DFT results

Crystal	Space group	Case	Theory	Remark	Result	experiment
CaO3Sb	C2/m, monoclinic	using the SrSbO3 cell parameters	HSE06	-	average nearest-neighbor distance 2.131 Å; mean bond length between the Ca site and its 5 nearest neighbours 2.463 Å	-
tin cadmium selenide SnCd3Se4	I4/mmm, tetragonal	-	SOGGA11	-	volume 23.6 Å³ per atom	-
Mn-Mo-Pt-Ni compound Mn2Mo3Pt2Ni3	P4/mmm, tetragonal	ε_biax = -2% in the (110) plane	r2SCAN	doubtful	density of states N(E) averaged over approximately EF ± 0.2 eV 0.746 states/eV per atom; spin polarization P close to the Fermi level -5.23 %; maximum site-projected spin moment 3.865 μB; average in-plane stress (tensile positive) -6.061 GPa	-
Ba2BrC2	C2/c, monoclinic	using the Ba2C2I cell parameters	SG4	-	density of states N(E) averaged over approximately EF ± 0.2 eV 0.472 states/eV per atom	-
lanthanum indium bismuth selenide LaIn2BiSe4	P2/m, monoclinic	-	MACE-MPA-0 (machine-learned potential)	-	volume 31.5 Å³ per atom	-
NpH3	P-3m1	-	GAM	doubtful: it includes the strain energy of another functional's geometry	formation energy per atom -0.38 eV atom⁻¹	-
LuBiO4	I41/a	-	MACE-MPA-0 (machine-learned potential)	-	volume 13.0 Å³ per atom	-
La-Ag-Au-In compound La2AgAuIn4	Amm2, orthorhombic	-	PET-OMat-S (machine-learned potential)	without LO-TO splitting	ω_max(Γ) 153 1/cm	-
C2HgN2Se2	P21/c	-2% uniaxial strain along [010]	rVV10	-	volume 21.4 Å³ per atom	-
HgAl2Te4	P-42m	-	HSE06	-	theoretical VBM–CBM gap 1.53 eV	-
uranium germanide UGe3	Pm-3m, cubic	-	HSE06	-	density of states N(E) averaged over approximately EF ± 0.2 eV 0.603 states/eV per atom; average Fermi velocity 4.454 10⁵ m/s; elastic stiffness c11 105.8 GPa; elastic stiffness c12 123.0 GPa; elastic stiffness c44 7.23 GPa	-
zirconium vanadium tungsten nitride ZrV2WN2	Pmma, orthorhombic	-	HSE06	-	theoretical VBM–CBM gap 0.00 eV	-
Nb2MoO8	Cmm2	-	r2SCAN	-	theoretical VBM–CBM gap 1.63 eV	-
manganese cobalt boride MnCoB2	Pmc21, orthorhombic	at p = 8 GPa	HSE06	doubtful: the cell isn't fully relaxed	density of states N(E) averaged over approximately EF ± 0.2 eV 0.226 states/eV per atom; spin polarization P close to the Fermi level -21.28 %; maximum site-projected spin moment 3.297 μB	-
BrGaI2	P-1, triclinic	at p = 4 GPa	r2SCAN+D3(BJ)	-	theoretical VBM–CBM gap 1.74 eV	-
CFe2La2Si2	C2/m, monoclinic	-	PET-OMat-S (machine-learned potential)	-	formation energy per atom -0.61 eV atom⁻¹	-
Ti5FeZn4	P4/mmm	-	LDA	without LO-TO splitting	ω_max(Γ) 309 1/cm	-
ordered CrGaSe0.5S2.5	Cm, monoclinic	ferromagnetically ordered	r2SCAN	-	net magnetization 0.60 μB/atom	-
Ni-Co-Al compound Ni2CoAl4	P4/mmm, tetragonal	-	MS1	-	density of states N(E) averaged over approximately EF ± 0.2 eV 0.295 states/eV per atom; spin polarization P close to the Fermi level 14.52 %; maximum site-projected spin moment 1.235 μB	-
zirconium silicide Zr3Si	Pmmn, orthorhombic	-	PBEsol	-	volume 19.4 Å³ per atom	-
CuInSn2O6	R3	-1.5% uniaxial strain along [0001]	HSE06	doubtful	theoretical VBM–CBM gap 0.41 eV	-
Al-Hf-Rh compound Al3HfRh8	P3m1, trigonal	-	MS-B86bl	-	theoretical VBM–CBM gap 0.00 eV	-
Mo-Co-Pt compound MoCoPt2	Pmm2, orthorhombic	magnetic moments in a 90° spiral	HSE06	-	density of states N(E) averaged over approximately EF ± 0.4 eV 0.397 states/eV per atom; maximum site-projected spin moment 2.390 μB	-
Au2ZnO4	I41/a	-	HSE06@PBE	-	theoretical min. direct gap 2.605 eV	-
mercury oxide HgO	Pnma, orthorhombic	using the SnO cell parameters	rev-vdW-DF2	-	density of states N(E) averaged over approximately EF ± 0.4 eV 0.433 states/eV per atom	-
yttrium germanide YGe2	P6/mmm, hexagonal	-	PET-OMAD-S (machine-learned potential)	-	volume 20.9 Å³ per atom	-
chalcopyrite AgGaS2	I-42d, tetragonal	ε_biax = +1.2% in the (100) plane	r2SCAN	-	directionally averaged hole effective mass (harmonic mean) 0.525 m_e; median photon energy of the optical transitions 6.056 eV; elastic strain energy 1.171 meV per atom; average in-plane stress (tensile positive) 0.775 GPa	-
manganese ruthenium germanide Mn4RuGe	Cmmm, orthorhombic	-	MACE-MPA-0 (machine-learned potential)	-	volume 12.0 Å³ per atom	-
C6H18N8O6S2	P-1	-2.4% biaxial strain in the (001) plane	r2SCAN+D3(BJ)	-	volume 8.7 Å³ per atom	unstrained C6H18N8O6S2 (P-1): volume = 9.19 Å³/atom (100 K, diffraction)
lead platinum oxide PbPtO3	Cmcm, orthorhombic	-	PBEsol	doubtful: the gap is so narrow that the bands may be inverted	directionally averaged hole effective mass (harmonic mean) 0.778 m_e	-
Ir8Ni3	C2/m	at 2.5 GPa	r2SCAN	-	volume 13.3 Å³ per atom	-
InAl5P2As4	P3m1	-1% biaxial strain in the (0001) plane	PBEsol+SOC	-	average electron effective mass 0.33 m_e	-